{"compound": "SrUO4", "space_group": "R-3m", "measured": "formation enthalpy = -1989.6 kJ/mol (α, 298.15 K, critically selected value from earlier measurements)", "method": "N12", "ΔE_f [eV/atom]": -3.15}
{"compound": "Mg3Ni4Pd2Sb3", "space_group": "#44", "method": "BLYP", "density of electronic states g(E) within roughly 0.4 eV on either side of the Fermi level [states/eV per atom]": 0.514, "ΔH_mix relative to MgPd2Sb (Fm-3m) and MgNi2Sb (Fm-3m) [meV atom⁻¹]": 18.68}
{"compound": "β-TeO3", "system": "+1% uniaxial strain along [0001]", "method": "DFT-PBEsol", "static dielectric constant": 14.9}
{"compound": "SiC2N4", "space_group": "#224", "system": "at 3 GPa", "method": "r2SCAN+D4", "atomic volume [A^3/atom]": 20.3}
{"compound": "Mg3Zn3SiO8", "space_group": "#12", "method": "DFT-PBEsol", "static dielectric constant": 12.3}
{"compound": "BeZnGe2N4", "space_group": "#82", "method": "hybrid DFT (HSE06)", "theoretical E_g^dir [eV]": 3.825}
{"compound": "ordered W0.5Mo0.5Si2", "space_group": "#123", "method": "PET-OMat-S (machine-learned potential)", "atomic volume [A^3/atom]": 13.6}
{"compound": "Sc3Cu2Al", "space_group": "#123", "method": "DFT (r2SCAN)", "density ρ [g/cm³]": 4.498, "average nearest-neighbor distance [Å]": 2.810, "cell length a [Å]": 3.262, "cell parameter along the c axis [Å]": 10.02, "average nearest-neighbor distance at the 12-coordinate Sc site [Å]": 2.980}
{"compound": "BaPt2In2", "space_group": "#139", "method": "r2SCAN+SOC", "density of electronic states g(E) within roughly 0.2 eV on either side of the Fermi level [states/eV per atom]": 0.569}
{"compound": "AgAlSiSe4", "space_group": "I-4", "method": "PET-OMAD-S (machine-learned potential)", "atomic volume [A^3/atom]": 23.7}
{"compound": "Fe4Ga3", "space_group": "#139", "system": "on the lattice of Fe4Al3", "method": "BLYP", "magnetization M [μB/atom]": 1.21}
{"compound": "IrPO4", "space_group": "#109", "method": "DFT (r2SCAN)", "hole effective mass (harmonic mean over directions) [mₑ]": 1.936, "frequency of the highest optical mode at Γ in the computed cell [1/cm]": 947.0}
{"compound": "hexagonal BaF2", "method": "DFT (LDA)", "remark": "doubtful: it includes the strain energy of another functional's geometry", "energy difference ΔE with respect to the fluorite structure [meV atom⁻¹]": 91.93}
{"compound": "ordered Sc0.25Ga0.25Al0.5N", "space_group": "#65", "method": "PET-OMAD-S (machine-learned potential)", "atomic volume [A^3/atom]": 9.4}
{"compound": "CuCNSe", "space_group": "R3m", "method": "PET-OMAD-S (machine-learned potential)", "remark": "without LO-TO splitting", "highest phonon wavenumber at q = 0 (without LO–TO splitting) [1/cm]": 2162}
{"compound": "ordered In0.5Ga0.5S", "space_group": "#5", "method": "DFT-PBEsol", "bulk modulus B [GPa]": 9}
{"compound": "Ga7P4Sb3", "space_group": "#160", "method": "DFT (r2SCAN)", "frequency of the lowest Γ-point optical mode (negative values denote imaginary frequencies) [1/cm]": 32.83}
{"compound": "In2SnTeO8", "space_group": "#65", "method": "DFT-PBEsol", "bulk modulus B [GPa]": 168}
{"compound": "LiAlSn", "space_group": "#216", "system": "on the lattice of LiAlGe", "method": "AM05", "bulk modulus B [GPa]": 104}
{"compound": "ordered Ge0.5Sn0.5S0.5Se0.5", "space_group": "#8", "method": "hybrid DFT (HSE06)", "remark": "doubtful: it relaxed to a cell whose proportions differ from the given one's by over 8%", "m_e* [mₑ]": 0.26}
{"compound": "Pb3CdS2Se2", "space_group": "#160", "system": "-3% uniaxial strain along [11-20]", "method": "r2SCANh+SOC", "atomic volume [A^3/atom]": 26.5}
{"compound": "Ta3Nb2W", "space_group": "Cmmm", "method": "DFT-PBEsol", "density of electronic states g(E) within roughly 0.4 eV on either side of the Fermi level [states/eV per atom]": 1.165, "VRH shear modulus G [GPa]": 60.36, "Young's modulus (Voigt–Reuss–Hill average) [GPa]": 165.5, "frequency of the highest optical mode at Γ in the computed cell [1/cm]": 210.5, "ΔH_mix relative to Nb5W (Cmmm) and Ta5W (Cmmm) [meV atom⁻¹]": -6.638, "Poisson's ratio (Hill)": 0.371}
{"compound": "MgLa2N2", "space_group": "#139", "method": "optB86b-vdW", "ΔE_f [eV/atom]": -1.19}
{"compound": "D03-ordered Fe3Al", "system": "+3.6% biaxial strain in the (111) plane", "method": "DFT-PBEsol", "remark": "without LO-TO splitting", "highest phonon wavenumber at q = 0 (without LO–TO splitting) [1/cm]": 372}
{"compound": "Cs2K2CdP2", "space_group": "R-3m", "method": "optB88-vdW", "m_e* [mₑ]": 0.30}
{"compound": "Ta4Nb3", "space_group": "#191", "system": "-3.6% biaxial strain in the (0001) plane, other dimensions held", "method": "r2SCAN-L", "density of electronic states g(E) within roughly 0.2 eV on either side of the Fermi level [states/eV per atom]": 0.811, "strain energy E_s [meV atom⁻¹]": 70.65, "average in-plane normal stress (+ tensile, − compressive) [GPa]": -18.30}
{"compound": "Li2BaTiO4", "space_group": "#121", "method": "DD-r2SCANH", "theoretical E_g^dir [eV]": 7.664}
{"compound": "Mg2CdO3", "space_group": "#164", "method": "HSE12", "theoretical E_g^dir [eV]": 4.322}
{"compound": "AgIn2SbTe2", "space_group": "I-4m2", "method": "DFT-PBEsol", "remark": "without LO-TO splitting", "highest phonon wavenumber at q = 0 (without LO–TO splitting) [1/cm]": 176}
{"compound": "A15 Ta", "method": "DFT-PBEsol", "remark": "without LO-TO splitting", "highest phonon wavenumber at q = 0 (without LO–TO splitting) [1/cm]": 226}
{"compound": "Ag2ZrF6", "space_group": "#162", "method": "hybrid DFT (HSE06)", "theoretical VBM–CBM gap [eV]": 4.55}
{"compound": "L12 TaIr3", "space_group": "#221", "system": "at 6 GPa", "measured": "TaIr3 (Pm-3m) at ambient pressure: volume = 14.70 Å³/atom (diffraction)", "method": "DFT (LDA)", "atomic volume [A^3/atom]": 14.2}